First-principles data

Task: estimate the RPA@r²SCAN result for Rh2ZnAl (P4/mmm).
Answer: E_f -0.8 eV/atom

Task: estimate the hybrid DFT (HSE06) result for Mg2AsH (R-3m).
Answer: minimum optical phonon frequency ω_min at the Γ point (imaginary modes negative) -426.4 cm⁻¹

Q: What does AM05 give for Sc2HfNbO (P4/mmm)?
A: The cell volume per atom is 17 Å³ per atom.

Q: What does rSCAN give for ZrSnS4 (I-4, #82)?
A: The calculated Eg is 1.8 eV.

Task: estimate the DFT (PBEsol) result for Pt3Ag5 (R-3m, #166).
Answer: elastic stiffness constant C44 36.71 GPa, polycrystalline Poisson's ratio ν (Hill average) 0.366, vL (polycrystal) 4.080 km s⁻¹, shear sound speed (polycrystalline) 1.873 km s⁻¹ and Debye temperature from elastic wave velocities 250.2 K

Q: What does PET-OMat-S (machine-learned potential) give for KHBr2 (R-3m, #166) (-3.6% strain applied along the [1-100] axis)?
A: The minimum optical phonon frequency ω_min at the Γ point (imaginary modes negative) is 50.59 cm⁻¹.

Task: estimate the PET-MAD-S 1.6 (machine-learned potential) result for KAlSi (P-6m2, #187) (remark: without LO-TO splitting).
Answer: highest Γ-point phonon frequency 446 cm⁻¹

Q: What does TASK give for Ga3AlP3Sb (Amm2, #38)?
A: The electron effective mass is 0.16 m0.

Task: estimate the DFT (r2SCAN) result for In5N2PAs2 (R3m, #160) (+2.4% (0001) biaxial strain).
Answer: cell volume per atom 23 Å³ per atom

Task: estimate the DFT (PBEsol) result for rock-salt InP (Fm-3m).
Answer: maximum phonon frequency at Γ (simulation cell) 268.0 cm⁻¹

Task: estimate the r²SCAN+rVV10 result for Na2MoBr6 (R-3, #148) (under uniaxial strain of -4.5% in the [11-20] direction, other dimensions fixed) (remark: without LO-TO splitting).
Answer: highest Γ-point phonon frequency 234 cm⁻¹

Task: estimate the DFT (PBEsol) result for BeZn2Se3 (P3m1).
Answer: E_f -0.7 eV/atom

Q: What does OFR2 give for Hf5ScRu4Ga2 (I4/mmm, #139)?
A: The E_f is -0.6 eV/atom.

Q: What does DFT (PBEsol) give for hexagonal ZnTe (P63mc, #186) (strained +3.6% in shear between [1-100] and [11-20])?
A: The E_strain is 2.650 meV atom⁻¹ and the τ_shear is 0.841 GPa.

Q: What does hybrid DFT (HSE06) give for In4Bi (P-3m1, #164)?
A: The minimum optical phonon frequency ω_min at the Γ point (imaginary modes negative) is 16.73 cm⁻¹.

Task: estimate the optB88-vdW result for YNbO4 (P2/c, #13) (+2.4% strain applied along the [100] axis).
Answer: calculated direct band gap 3.796 eV
When YNbO4 (C2/c) is measured, the optical gap is 4.4 eV (at an unstated temperature, from Tauc plots of transmittance, on a single crystal).

Task: estimate the DFT (r2SCAN) result for Mg2BeSTe2 (Imm2, #44).
Answer: calculated direct band gap 2.241 eV

Task: estimate the DFT-LDA result for CaTa2O6 (P4/mmm, #123) (remark: doubtful).
Answer: electron effective mass 0.40 m0

Task: estimate the vdW-DF3-opt1 result for Rb2TeCl6 (I4/m) (remark: doubtful).
Answer: hole effective mass (harmonic mean over directions) 1.686 m0

Q: What does r²SCAN+rVV10 give for Hf3Ti2In (Cmmm, #65)?
A: The E_f is -0.1 eV/atom.

Q: What does RPA@r²SCAN give for Mo2GaC (P-6m2, #187)?
A: The E_f is -0.1 eV/atom.

Q: What does PET-MAD-S 1.6 (machine-learned potential) give for Sr2MgS3 (P-3m1, #164) (remark: without LO-TO splitting)?
A: The highest Γ-point phonon frequency is 328 cm⁻¹.

Q: What does hybrid DFT (HSE06) give for half-Heusler TiPtGe (+0.75% strain applied along the [110] axis)?
A: The calculated direct band gap is 2.518 eV.

Q: What does DFT-LDA give for Sr3Ca3As4P2 (P-62m, #189)?
A: The alloy formation enthalpy from the P-62m parent compounds Ca3As2P and Sr3As2P is 14.87 meV atom⁻¹.